optPBE-vdW predicts that CuMgPtTl in F$\bar{4}$3m, cubic has an average volume per atom of 18 Å3/atom.
hybrid DFT (HSE06) gives CsTe$_{2}$V in C2/c, monoclinic an average volume per atom of 43 Å3/atom.
SevenNet-l3i5 (machine-learned potential) gives Pd$_{3}$Pt$_{2}$ in I4/mmm, tetragonal an average volume per atom of 16 Å3/atom.
WC gives hexagonal diamond Si in P63/mmc (-1% uniaxial strain along [0001]) an average volume per atom of 20 Å3/atom. Experiment gives unstrained Si (Fd-3m) a volume of 20.02 Å³/atom (diffraction).
SevenNet-0 (machine-learned potential) gives CdMg$_{6}$O$_{7}$ in I4/mmm, tetragonal an average volume per atom of 10 Å3/atom.
DFT-PBEsol predicts that ordered Ga$_{0.5}$Al$_{0.5}$As$_{0.75}$Sb$_{0.25}$ in Amm2, orthorhombic has an average volume per atom of 24 Å3/atom.
AM05 gives CuSiV$_{2}$ in P4/mmm, tetragonal an average volume per atom of 12 Å3/atom.
AM05+U gives CdPbS$_{2}$ in R3m, rhombohedral an average volume per atom of 29 Å3/atom.
PET-OMat-S (machine-learned potential) predicts that ordered Cd$_{0.2}$Hg$_{0.4}$Zn$_{0.4}$Se in I$\bar{4}$m2, tetragonal (biaxial ε$_{∥}$ = -1%, (001) plane) has an average volume per atom of 27 Å3/atom.
PET-OMat-S (machine-learned potential) predicts that kotulskite (palladium monotelluride) (biaxial ε$_{∥}$ = +1%, (0001) plane) has an average volume per atom of 22 Å3/atom. Measurements on unstrained PdTe (P63/mmc) find a volume of 21.17 Å³/atom (diffraction).
rMS-RPBEl gives silver indium ditelluride in I$\bar{4}$2d, tetragonal (at a pressure of 1.5 GPa) an average volume per atom of 33 Å3/atom. When AgInTe2 (I-42d) at ambient pressure is measured, the volume is 33.02 Å³/atom (diffraction).
PET-OMat-S (machine-learned potential) predicts that ordered Mg$_{0.2}$Hg$_{0.8}$Se$_{0.8}$Te$_{0.2}$ in I$\bar{4}$m2, tetragonal (biaxial ε$_{∥}$ = +3.6%, (001) plane) has an average volume per atom of 32 Å3/atom.
DFT-PBEsol predicts that AlGaNAs in Pmc21 has an average volume per atom of 16 Å3/atom.
EAM (force field) gives Fe$_{2}$NiW in P4/mmm, tetragonal (at a pressure of 2.5 GPa) (remark: doubtful: it relaxed to a cell whose proportions differ from the given one's by over 8%) an average volume per atom of 12 Å3/atom.
DFT (r2SCAN) predicts that Sr4Sb2O in I4mm (-1.2% biaxial strain in the (001) plane) has an average volume per atom of 30 Å3/atom.
DFT (r2SCAN) predicts that Mg$_{6}$SeTe$_{5}$ in R3, rhombohedral (biaxial ε$_{∥}$ = +3%, (10$\bar{1}$0) plane) has an average volume per atom of 34 Å3/atom.
DFT (LDA) predicts that AgIn2AsTe2 in I-4m2 has an average volume per atom of 30 Å3/atom.
DFT (LDA) predicts that Pt3Cd in Pm-3m (+1.6% biaxial strain in the (001) plane) has an average volume per atom of 16 Å3/atom.
DFT (r2SCAN) gives Pd$_{3}$Se$_{2}$ in R32, rhombohedral (at a pressure of 10 GPa) an average volume per atom of 17 Å3/atom.
DFT (LDA) predicts that Ti2Pt2TlSb in I-42d has an average volume per atom of 19 Å3/atom.
DFT (r2SCAN) gives Ti2AgAl3 in P3m1 an average volume per atom of 17 Å3/atom.
Stillinger-Weber (force field) predicts that ordered Cd$_{0.8}$Zn$_{0.2}$Se$_{0.2}$Te$_{0.8}$ in I$\bar{4}$m2, tetragonal (biaxial ε$_{∥}$ = -0.75%, (001) plane) has an average volume per atom of 31 Å3/atom.
r²SCAN+D3(BJ) gives AsCaLaS in R3m, rhombohedral an average volume per atom of 26 Å3/atom.
DFT (LDA) predicts that BiI$_{2}$O$_{2}$Y in P4mm, tetragonal has an average volume per atom of 23 Å3/atom.